According to r2SCAN shifted to the HSE06 gap, FrHF2 (I4/mcm) has a refractive index at long wavelengths of 1.49, an electronic permittivity of 2.22, a refractive index at 589 nm of 1.50, a birefringence at long wavelengths of 0.011, a birefringence at 589 nm of 0.011 and a Abbe number of 87.

According to r2SCAN+U shifted to the HSE06 gap, 6H-SrMnO3 (P63/mmc) has a refractive index at long wavelengths of 2.38, an electronic permittivity of 5.65, a refractive index at 589 nm of 2.54, a birefringence at long wavelengths of 0.087, a birefringence at 589 nm of 0.110 and a Abbe number of 10. When SrMnO3 (cubic perovskite, Pm-3m) is measured, the electronic permittivity is 7.6 (ceramic, 300 K, infrared reflectivity above the phonon frequencies).

According to r2SCAN+rVV10 shifted to the HSE06 gap, HgBeTe2 (I-42d, No. 122) has a refractive index at long wavelengths of 2.99, an electronic permittivity of 8.96, a refractive index at 589 nm of 3.56, a birefringence at long wavelengths of 0.162, a birefringence at 589 nm of 0.254 and an onset of direct absorption at 1 per μm of 1.99 eV.

According to r2SCAN shifted to the HSE06 gap, octalithium stannate (Li8SnO6) (R-3, No. 148) has a refractive index at long wavelengths of 1.71, an electronic permittivity of 2.93, a refractive index at 589 nm of 1.73, a birefringence at long wavelengths of 0.020, a birefringence at 589 nm of 0.021 and a Abbe number of 50.